Computed values

TaIr$_2$, (010) film, approximately 12 Å thick, with Au on the outermost Ir sites by hybrid DFT (HSE06) → calculated band gap 0.00 eV
CaLa$_2$Se$_4$ [I$\bar{4}$2d], substitutional I impurity at the Se site, 1 out of 16 by hybrid DFT (HSE06) (remark: doubtful: it includes the strain energy of another functional's geometry) → substitution energy 2.13 eV
Hf4NiSi [P4/mcc], neutral Hf vacancy, 24-atom cell by hybrid DFT (HSE06) → density of states within about 0.4 eV of the Fermi level 0.673 states/eV per atom
Cu$_3$Au$_2$Sn [C2] by DFT (PBEsol) → density of states within about 0.4 eV of the Fermi level 0.278 states/eV per atom
SrPd2Al [Pmmn] by DFT-LDA → calculated band gap 0.00 eV
Sr$_2$SnO$_4$ (strontium orthostannate) [P4$_2$/ncm], substitutional Pb impurity at the Sr site, 1 out of 8 by DSH → calculated widest gap near the Fermi level 4.776 eV, calculated gap between filled and empty levels 4.776 eV; vs experiment: undoped Sr2SnO4 (Cmce): optical gap = 4.6 eV (roughly, at an unstated temperature, by optical absorption)
V2MoB4 [Immm], (100) surface, 4.5 Å film by DFT (r2SCAN) → work function 4.70 eV
ZrGeO4 [I41/a], Ga substituting for Zr, 1 in 8 by SCAN+rVV10 → net spin moment of the cell 0.999 μB, largest spin moment on one atom 0.072 μB